First-principles data

compound; space group; system; functional; remark; result; experiment
alpha-silicon nitride; -; biaxial ε∥ = -2%, (0001) plane; PET-OMat-S (machine-learned potential); -; volume per atom 10 Å3/atom; unstrained Si3N4 (P31c): volume 10.49 Å³/atom (diffraction)
delta-titanium nitride; -; uniaxially strained by +1.5% along [110]; GGA-PBEsol; without LO-TO splitting; highest-frequency Γ mode without LO–TO splitting 538 cm^-1; -
Al₆P₅N; P31m; biaxial ε∥ = +1.2%, (0001) plane; GGA-PBEsol; -; "unit-cell edge length a 6.531 angstrom; unit-cell edge length c 6.054 angstrom; ρ 2.456 g/cm3; mean NN distance 2.183 angstrom; minimum first-shell distance around N 1.935 angstrom; distance from N to its farthest first-shell neighbor 1.966 angstrom"; -
h-magnesium oxide; P6₃/mmc; -; GW (G₀W₀@PBE); -; theoretical lowest direct band-gap energy E_dir 5.480 eV; MgO (Fm-3m): band gap 7.8 eV
MnBN2; P-3m1; at 8 GPa; rev-vdW-DF2; -; "unit-cell edge length a 2.582 angstrom; unit-cell edge length c 12.09 angstrom; ρ 4.459 g/cm3; mean NN distance 1.622 angstrom; Mn-site bond length averaged over the 3 nearest neighbours 1.753 angstrom"; -
Ga4PAs3; R3m; +0.5% biaxial strain in the (0001) plane; PET-OMat-S (machine-learned potential); -; volume per atom 23 Å3/atom; -
cadmium fluoride; -; two-dimensional structure; PBE+D3(BJ); -; IP 8.9 eV; -
ordered Cd₀.₂Zn₀.₈S; P3m1; biaxial ε∥ = +1%, (0001) plane; Stillinger-Weber (force field); -; "strain energy per atom 1.701 meV/atom; average in-plane stress (σxx + σyy)/2 (tensile > 0) 1.350 GPa"; -
VMo₃S₈; Imm2; -; r²SCAN+D3(BJ); -; distance from V to its farthest first-shell neighbor 2.359 angstrom; -
Ga₂InScO₆; R3; -; SevenNet-l3i5 (machine-learned potential); -; volume per atom 11 Å3/atom; -
CLYC (CLYC); -; at 1.5 GPa; GGA-PBEsol; -; volume per atom 26 Å3/atom; Cs2LiYCl6 (Fm-3m) at ambient pressure: volume 28.82 Å³/atom (diffraction)
SnCaO₂; -; two-dimensional structure, both in-plane lattice constants changed by +0.8%; GGA-PBE; -; "mean NN distance 2.158 angstrom; separation of the outermost nuclei along the surface normal 2.034 angstrom; minimum first-shell distance around Sn 2.116 angstrom; distance from Sn to its farthest first-shell neighbor 2.350 angstrom"; -
TiRbCsCl₆; F4̄3m; -; GGA-PBE; -; "polycrystalline Poisson's ratio ν (Hill average) 0.288; longitudinal sound velocity vl (polycrystalline) 2.388 km/s; transverse acoustic velocity vT in polycrystalline form 1.303 km/s; elastic Debye temperature θD 137.2 K"; -
HfGe2SiO8; P3; -; SevenNet-0 (machine-learned potential); -; lowest zone-centre optic mode frequency (negative when imaginary) -77.97 cm^-1; -
SrMn₂SbBi; P3m1; -; r²SCAN; -; net magnetization 0.0 μB/atom; -
Sn₂TaS₃Se₃; P3m1; at 1.5 GPa; PBE+D3(BJ); -; "unit-cell edge length a 3.605 angstrom; unit-cell edge length c 17.33 angstrom; ρ 6.398 g/cm3; mean NN distance 2.593 angstrom; minimum first-shell distance around Ta 2.618 angstrom; distance from Ta to its farthest first-shell neighbor 2.621 angstrom"; -
CrOBr; -; sheet, -3% biaxial strain in its plane; PBE+U; -; net magnetization 1.0 μB/atom; -
brownmillerite barium indate; -; uniaxially strained by -2% along [100]; WC; doubtful; reciprocal of the direction-averaged inverse hole effective mass 0.771 m_0; -
CoMn₃Si₄; R3; under uniaxial strain of -3% in the [0001] direction, other dimensions fixed; PET-OMat-S (machine-learned potential); -; "strain energy per atom 12.38 meV/atom; uniaxial stress (tension positive) -12.24 GPa"; -
ordered Ba₀.₅Sr₀.₅TiO₃; P4/mmm; -; PBEsol+U; doubtful; reciprocal of the direction-averaged inverse hole effective mass 1.097 m_0; -
Sn₂CuAg; P6̄m2; -; GGA-PBE; -; "ρ 7.880 g/cm3; mean NN distance 2.693 angstrom; unit-cell edge length a 4.297 angstrom; unit-cell edge length c 10.77 angstrom; Ag-site bond length averaged over the 8 nearest neighbours 2.861 angstrom"; -
BiZnK₄As; R3m; biaxial ε∥ = +0.5%, (101̄0) plane; GGA-PBE; -; "unit-cell edge length c 28.55 angstrom; ρ 2.848 g/cm3; mean NN distance 3.052 angstrom; minimum first-shell distance around As 2.318 angstrom; distance from As to its farthest first-shell neighbor 2.318 angstrom; (101̄0) out-of-plane strain -0.276 %"; -
TaSiC₂; R3m; -; GGA-PBE; -; "density of states N(E) averaged over approximately EF ± 0.2 eV 0.391 states/eV per atom; ⟨vF⟩ 3.636 10⁵ m/s"; -
ordered Mg₀.₅Zn₀.₅Te; R3m; -; GW (G₀W₀@PBE); -; theoretical band gap 2.4 eV; -
SbGa₃N₄; Pm; -; PET-MAD-S 1.6 (machine-learned potential); -; volume per atom 13 Å3/atom; -
Ba₂CsAsCl₂; P6̄m2; -; MACE-MPA-0 (machine-learned potential); -; bulk modulus 19 GPa; -
VNaCs₂O₄; P2₁/m; -; r²SCAN; -; highest spin moment of any atom 0.000 μ_B; -
NiCo₄Ru₃; Amm2; -; GGA-PBEsol; -; net magnetization 0.7 μB/atom; -
Ru₃WO₈; Cmmm; -; MACE-MPA-0 (machine-learned potential); -; "VRH shear modulus G 59.52 GPa; polycrystalline Young's modulus (Hill) 163.6 GPa"; -
AuPtNb₆; Pm3̄; -; LDA; -; density of states N(E) averaged over approximately EF ± 0.2 eV 1.212 states/eV per atom; -
InScSiGeO₇; C2; 0% unlike-species pairs, C2 ordering; r²SCAN; -; enthalpy of formation -2.7 eV per atom; -
NaMn7O7F; P3m1; +1.6% uniaxial strain along [0001], other dimensions held; GGA-PBEsol; not the ground state; theoretical band gap 0.0 eV; -